rhombohedral bismuth(III) selenide (space group R-3m, No. 166) was studied in PBE+D3(BJ), where its ρ equals 7.714 g/cc, its mean nearest-neighbor separation equals 2.906 Å, its lattice parameter along the a axis equals 4.145 Å, its unit-cell edge length c equals 28.42 Å and its mean first-shell distance ⟨R⟩ for the Se site equals 2.967 Å. Experimentally, it has a density of 7.51 g/cm³ (298 K) and a = 4.14, c = 28.59 Å.
ordered In0.5Al0.5Sb (space group P3m1, No. 156) was studied in PBE, where its calculated bandgap energy equals 0.23 eV.
Within PBE, NaO (space group Immm) (remark: without LO-TO splitting) is found to have a maximum zone-center phonon frequency (no LO-TO splitting) of 820 1/cm. As measured, NaO (P-62m) has a highest zone-centre phonon of 794 cm⁻¹ (powder, Raman).
MnP-type nickel monosilicide (space group Pnma, No. 62) ((001) biaxial strain, ε_∥ = -1.5%, ε_⊥ = 0) was studied in LDA, where its electronic DOS in a window of about ±0.2 eV centered on the Fermi energy equals 0.251 states/eV per atom.
ordered Hf0.25Zr0.75N (space group C2/m, No. 12) (+1.6% [010] uniaxial strain) was studied in SevenNet-0 (machine-learned potential), where its energy relative to the unstrained structure equals 2.227 meV atom⁻¹ and its uniaxial normal stress (compression negative) equals 3.678 GPa.
rock-salt vanadium monohydride (space group Fm-3m, No. 225) was studied in HSEsol, where its calculated bandgap energy equals 0.00 eV.
SnSiO4 (space group P21) (+1.8% shear strain between [100] and [010]) was studied in RPBE (remark: doubtful), where its hole effective mass (harmonic mean over directions) equals 4.553 mₑ.
Within LDA, Sr2AsH (space group P4/mmm, No. 123) (-3% (001) biaxial strain) (remark: doubtful) is found to have an electronic DOS in a window of about ±0.2 eV centered on the Fermi energy of 0.024 states/eV per atom.
Within SevenNet-0 (machine-learned potential), Pb2PdHgO4 (space group P4/mmm) is found to have a cell volume per atom of 18.9 A^3/atom.
NiCoFeMn (space group Pmm2, No. 25) (+1.6% (001) biaxial strain) was studied in LDA (remark: doubtful: the cells may be in different spin or electronic states, so their differences needn't come from the stated change), where its total magnetic moment per atom equals 0.46 μB per atom. In experiments on unstrained NiCoFeMn (fcc, Fm-3m), the saturation moment per atom is 0.19 μB (as-cast, not at 0 K).
Within PBE, ordered InGa0.5Al0.5O3 (space group R3, No. 146) (+2.25% [0001] uniaxial strain) is found to have an energy relative to the unstrained structure of 3.833 meV atom⁻¹ and a uniaxial normal stress (compression negative) of 5.125 GPa.
Within PET-MAD-S 1.6 (machine-learned potential), a 2D slab of ordered W0.5Mo0.5Se2 (ε_yy = +1.5%, other strain components zero, y in-plane and ⊥ shortest lattice vector) is found to have a lowest zone-center optical phonon frequency (negative if imaginary) of 100.3 1/cm.
Within PBE, Cs2Ni2Cl3I3 (space group Cm) is found to have a minimum first-shell coordination distance d_min of I of 2.752 Å and a longest I–neighbour distance in the first coordination sphere of 2.773 Å.
Within PBE, SnSSe (space group P63mc, No. 186) (+1.5% (0001) biaxial strain) is found to have a calculated minimum direct band gap of 0.909 eV.
rock-salt zirconium mononitride ((001) biaxial strain, ε_∥ = +3%, ε_⊥ = 0) was studied in PBEsol (remark: without LO-TO splitting), where its maximum zone-center phonon frequency (no LO-TO splitting) equals 490 1/cm.
NbHf2Mg (space group Pmm2, No. 25) (using the MgHf2Zr cell parameters) was studied in PBEsol, where its mean nearest-neighbor separation equals 3.052 Å and its ⟨d⟩ from the Nb site to its 12 NNs equals 3.112 Å.